DFT results

compound, symmetry, case, measured, method, remark, calculated E_g [eV]
AsMgPSi, I2_12_12_1, -, -, DD-r2SCANH, -, 2.12
AlMn3V2, P4/mmm, -, -, PBEsol+SOC, doubtful, 0.00
BrCaI2K, P1, -, -, HSE06, -, 5.18
La2Sc2InN5, R3m, -, -, HSE06, -, 1.28
CrB-type GeY, Cmcm, -0.8% biaxial strain in the (001) plane, "unstrained GeY (Cmcm): band gap = 0 eV (metallic, no gap)", HSE06, -, 0.00
BPd, Cmcm, -, -, TM, -, 0.00
InAl3P2As2, Pmm2, on the lattice of GaAl3P2As2, -, RS-DDH, -, 1.96
Al4CuIr2, R-3m, +0.75% shear strain between [1-100] and [11-20], -, HISS, -, 0.00
Al2AsGa3N2P2, Cm, -, -, PBEsol, -, 0.00
Cd4Hg2STe5, P3m1, "+2% biaxial strain in the (0001) plane, other dimensions held", -, TM, doubtful: the gap is so narrow that the bands may be crossed or inverted, 0.02
Cu2NiP4PtSr4, Imm2, -, -, LDA, -, 0.00
Al2BInSb4, P3m1, -, -, HISS, -, 0.00
cesium tetrafluoroaluminate, P4/mmm, -, -, DD-PBE0, -, 12.68
OPbS, P2_12_12, -, -, HISS, -, 0.00
Ag2S3TeTiZn, Cm, -, -, HSE06, -, 1.30
ordered Zn0.5Hg0.5Se0.25Te0.75, Pmm2, -, -, r2SCAN, -, 0.31
BiK2S4Y, P2/m, -, -, mTASK, -, 3.30
Al2GaV3Zn6, C2/m, at 2 GPa, -, HISS, -, 0.00
AgAuTe4, P2/c, -, "band gap = 0 eV (metallic, no gap)", LDA, -, 0.00
cadmium pyrotantalate, Fd-3m, -, band gap = 3.35 eV, HSE06, -, 3.64
CHf2N3Ta2, P4mm, on the lattice of Hf2Zr2CN3, -, BLYP, -, 0.00
Tl3TeBr, C2/m, "+3% biaxial strain in the (100) plane, other dimensions held", -, LDA, -, 0.46
scandium(III) selenide, R-3, -, Sc2Se3 (Fddd): band gap = 2.13 eV, PBEsol, -, 0.80
AgCIrSr2, P4/mmm, -, -, LDA, -, 0.00
Li2Si, R-3m, -, -, HSE06, -, 0.00
As2In3P, I-4m2, -, "As2In3P (alloy, F-43m): band gap = 0.7 eV (0 K, transmission edge and photoluminescence)", HSE06, -, 0.67
white tin (tin), -, +0.5% uniaxial strain along [001], "unstrained Sn (I41/amd): band gap = 0 eV (a metal, no gap)", HSE06, -, 0.00
Bi4S3, R-3m, on the lattice of Bi4Se3, -, rVV10, -, 0.00
aluminum nitride, R3m, at 7.5 GPa, "AlN (wurtzite, P63mc) at ambient pressure: band gap = 6.2 eV (298 K)", r2SCAN0, -, 6.33
Mg5S2Te4Zn, Cm, -, -, HISS, -, 2.90
CdSiSr2, Amm2, on the lattice of Sr2InSi, -, HSE06, -, 0.00
CaCu2Se4Si, I-42m, -, -, HSE06, -, 2.30